Ge3Si (R3m), +1.2% biaxial strain in the (11-20) plane by GW (G0W0 from PBE) -> calculated lowest direct bandgap 0.947 eV
BiSbTe₃ (#160), -2.25% (0001) biaxial strain by rev-vdW-DF2 (remark: doubtful: the gap is so narrow that the bands may be crossed or inverted) -> calculated lowest direct bandgap 0.188 eV
HfZrGe2O8 (I-4), +2% biaxial strain in the (001) plane by HSE06@PBE -> calculated lowest direct bandgap 5.663 eV
ordered Zr₀.₇₅Ti₀.₂₅O₂ (#121), at the lattice parameters of HfZr₃O₈ by PBE+rVV10L -> calculated lowest direct bandgap 3.364 eV
Ba₃HfTi₂O₉ (#123), under an applied pressure of 15 GPa by DFT (r2SCAN) -> calculated lowest direct bandgap 2.444 eV
KZnCO3F (P-6m2) by HSE06@PBE -> calculated lowest direct bandgap 3.167 eV
diamond (C) by GFN1-xTB (tight binding) -> calculated lowest direct bandgap 6.040 eV [experimental value: smallest direct gap = 7.12 eV (diamond, single crystal, 133 K, reflectance)]
LaGaO₃ (#194), under an applied pressure of 3 GPa by DFT (PBEsol) -> calculated lowest direct bandgap 2.774 eV [experimental value: LaGaO3 (orthorhombic perovskite, Pnma) at ambient pressure: band gap = 4.4 eV]
rhombohedral BaTiO3 (R3m), -1% uniaxial strain along [0001] by GW (G0W0 from PBEsol) -> calculated lowest direct bandgap 4.581 eV [experimental value: unstrained BaTiO3 (tetragonal, P4mm): smallest direct gap = 3.05 eV (single crystal, 298 K, from k^2 extrapolation, optical absorption edge)]
Ba₂ZnS₃ (#62), -1.5% (001) biaxial strain by DFT (PBE) -> calculated lowest direct bandgap 2.025 eV [experimental value: unstrained Ba2ZnS3 (Pnma): band gap = 3.18 eV (powder, optical absorption spectrum)]
ordered WS₁.₅Se₀.₅, nanosheet by hybrid DFT (HSE06) -> calculated lowest direct bandgap 2.188 eV
sapphire (Al₂O₃) by HSE06@PBE -> calculated lowest direct bandgap 7.628 eV [experimental value: band gap = 9.1 eV (corundum, 300 K, normal-incidence specular reflectance)]
ScB₅N₆ (#189) by hybrid DFT (HSE06) -> calculated lowest direct bandgap 3.965 eV
SrPbZr₂O₆ (#25), under an applied pressure of 2.5 GPa by HSE06@PBE -> calculated lowest direct bandgap 4.942 eV
ordered W₀.₇₅Mo₀.₂₅Se₂ (#25), +4.5% (010) biaxial strain by DFT (PBEsol) -> calculated lowest direct bandgap 1.017 eV
Ga₂AlSb₃ (#119) by HSE06@PBE -> calculated lowest direct bandgap 0.982 eV
LaLuSi₂O₇ (#5), strained +6.75% in shear between [100] and [010] by PBE0@PBE -> calculated lowest direct bandgap 7.526 eV
defect chalcopyrite HgGa₂Se₄, +1.5% [001] uniaxial strain by HSE06@PBE -> calculated lowest direct bandgap 1.785 eV [experimental value: unstrained HgGa2Se4 (thiogallate, I-4): smallest direct gap = 1.95 eV (300 K, optical)]
ordered InTe₀.₅Se₀.₅, nanosheet by hybrid DFT (HSE06) -> calculated lowest direct bandgap 2.056 eV
YSc7N8 (P2/m) by DFT (r2SCAN) -> calculated lowest direct bandgap 0.303 eV
lithium niobite (LiNbO₂), -0.5% (0001) biaxial strain by HSE06@PBE -> calculated lowest direct bandgap 2.409 eV
Bi₂Te₃ (#166), +1% (0001) biaxial strain by HSE03 -> calculated lowest direct bandgap 0.400 eV [experimental value: unstrained Bi2Te3 (R-3m): smallest direct gap = 0.18 eV]
NaBiSn2O6 (P4mm) by hybrid DFT (HSE06) -> calculated lowest direct bandgap 3.307 eV
alpha-NaAlO2 (R-3m) by HSE06@PBE -> calculated lowest direct bandgap 6.460 eV
ZnSnS₂ (#6) by HSE06@PBE -> calculated lowest direct bandgap 1.875 eV
Ag2TaNbO6 (R3), -3% biaxial strain in the (0001) plane by hybrid DFT (HSE06) -> calculated lowest direct bandgap 2.847 eV
Pb2ZrHfO6 (Cm), on the lattice of Pb2ZrTiO6 by mBJ -> calculated lowest direct bandgap 3.989 eV
Sc₂InGa₂N₅ (#71), under an applied pressure of 6 GPa by DFT (PBEsol) -> calculated lowest direct bandgap 1.551 eV
SnS2 (Fd-3m) by r2SCANh -> calculated lowest direct bandgap 2.065 eV [experimental value: SnS2 (CdI2 type (C6), P-3m1): smallest direct gap = 2.88 eV (direct transition, optical absorption)]
Al5PAs4 (R3m), +3% biaxial strain in the (0001) plane by TPSS -> calculated lowest direct bandgap 1.618 eV
ordered Ge₀.₅Si₀.₅O₂ (#18), +2.4% biaxial strain in (100), no Poisson relaxation by HSE06@PBE -> calculated lowest direct bandgap 4.340 eV
alpha-NaOH (Cmcm), +3% biaxial strain in the (001) plane by HSE06@PBE -> calculated lowest direct bandgap 4.603 eV